Calculated properties

[GFN1-xTB (tight binding)] 4H-Si [P63/mmc]: cell volume per atom = 22 Å^3/atom [experiment: Si (Fd-3m): volume = 20.02 Å³/atom (298 K, diffraction)]
[LDA] In₅AlAs₆ [P3m1, trigonal], (0001) biaxial strain, ε∥ = -2.25%, ε⊥ = 0 (remark: doubtful: the gap is so narrow that the bands may be crossed or inverted): calculated minimum direct band gap = 0.039 eV
[PBE] La2Fe2Zn3Pb [Cmcm]: cell volume per atom = 21 Å^3/atom
[WC+SOC] Ta₂WGe₆ [C222, orthorhombic]: density of states within about 0.2 eV of the Fermi energy = 0.313 states/eV per atom
[PBEsol] Hf₂Co₁₂P₇ [P-6, hexagonal]: calculated band gap = 0.0 eV
[MS2] NbRu [P4/mmm]: density of states within about 0.2 eV of the Fermi energy = 1.170 states/eV per atom, mean Fermi velocity ⟨vF⟩ = 4.600 10⁵ m/s
[PBE] NiCu [Cmmm], at 3 GPa (remark: doubtful): density of states within about 0.2 eV of the Fermi energy = 0.892 states/eV per atom
[LDA] CuMn₂BiTe₄ [Cm, monoclinic] (remark: doubtful: it includes the strain energy of another functional's geometry): formation energy per atom = 0.3 eV per atom
[rSCAN] ScBa₂Cu₃O₇ [Pmmm, orthorhombic]: cell volume per atom = 13 Å^3/atom
[HSE06@PBE] Bi₂O₂Se [I4/mmm, tetragonal], under uniaxial strain of +4.5% in the [001] direction: calculated minimum direct band gap = 2.331 eV
[optB88-vdW] GeSi2C2Sn [Imm2], +1% uniaxial strain along [010], other dimensions held: calculated band gap = 0.0 eV
[PBE+D3(BJ)] Mg4H2O5 [P-3m1], +1.5% uniaxial strain along [1-100]: cell volume per atom = 9 Å^3/atom